{"formula": "intermetallic IrCu4Ag", "sg": "P3m1, #156", "case": "uniaxially strained by +2% along [11-20]", "xc": "LDA", "average volume per atom [A^3/atom]": 12.6}
{"formula": "intermetallic Mo3Pt5", "sg": "P4/mmm, #123", "xc": "r²SCAN+rVV10", "average volume per atom [A^3/atom]": 15.1}
{"formula": "CaWO4", "sg": "I41/a", "case": "+2% biaxial strain in the (100) plane", "xc": "r²SCAN", "average volume per atom [A^3/atom]": 13.4, "measured": "unstrained CaWO4 (I41/a): volume = 13.04 Å³/atom (298 K, diffraction)"}
{"formula": "krypton (Kr)", "sg": "Fm-3m, #225", "xc": "r²SCAN+D3(BJ)", "average volume per atom [A^3/atom]": 46.3}
{"formula": "CuAl2-type dimolybdenum boride", "case": "biaxially strained by -1.5% in the (100) plane", "xc": "r²SCAN", "average volume per atom [A^3/atom]": 12.0, "measured": "unstrained Mo2B (I4/mcm): volume = 12.15 Å³/atom (diffraction)"}
{"formula": "In6CN2", "sg": "C2/m", "xc": "HSE06", "average volume per atom [A^3/atom]": 17.2}
{"formula": "Ta2W3N5", "sg": "Amm2", "case": "+1% biaxial strain in the (001) plane", "xc": "r²SCAN", "average volume per atom [A^3/atom]": 10.6}
{"formula": "Ti2NiZn5", "sg": "I4/mmm", "case": "+0.5% biaxial strain in the (110) plane", "xc": "PET-OMat-S (machine-learned potential)", "average volume per atom [A^3/atom]": 14.4}
{"formula": "InBi", "sg": "P-6m2", "xc": "PBEsol", "average volume per atom [A^3/atom]": 28.6, "measured": "InBi (P4/nmm): volume = 29.88 Å³/atom (diffraction)"}
{"formula": "MgCu2I4", "sg": "I-42m", "xc": "MS0", "average volume per atom [A^3/atom]": 32.5}
{"formula": "tetragonal CHN", "sg": "I4mm, #107", "case": "pressure: 2 GPa", "xc": "LDA", "average volume per atom [A^3/atom]": 9.4}
{"formula": "intermetallic Co8NiIr", "sg": "P3m1, #156", "xc": "PET-OMat-S (machine-learned potential)", "average volume per atom [A^3/atom]": 11.4}
{"formula": "strontium iridium oxide Sr6IrO", "sg": "P-31m, #162", "case": "uniaxially strained by +1.6% along [0001]", "xc": "PET-OMAD-S (machine-learned potential)", "average volume per atom [A^3/atom]": 39.1}
{"formula": "ZnRhTe", "sg": "F-43m", "xc": "PBEsol", "average volume per atom [A^3/atom]": 18.8}
{"formula": "chromium vanadium phosphide CrV3P4", "sg": "Pm, #6", "case": "biaxially strained by +2% in the (001) plane", "xc": "PBEsol", "average volume per atom [A^3/atom]": 13.0}
{"formula": "CsCl-type MnRh", "xc": "PBEsol", "average volume per atom [A^3/atom]": 13.3, "measured": "volume = 14.20 Å³/atom (diffraction)"}